Computed values

| Compound | Space group | Case | Functional | Atomic volume [Å³/atom] | measured |
|---|---|---|---|---|---|
| HfGe2SiO8 | Pmmm | - | LDA | 9.7 | - |
| H2PbFe2As2O10 | C2/m | - | PBE | 12.0 | volume 11.50 Å³/atom (diffraction) |
| rhombohedral Hf2Ti2C3N | R3m | +1.6% uniaxial strain parallel to [1-100] | PBE | 11.4 | - |
| h-scandium nitride | - | - | r2SCAN | 13.4 | ScN (Fm-3m): volume 11.39 Å³/atom (diffraction) |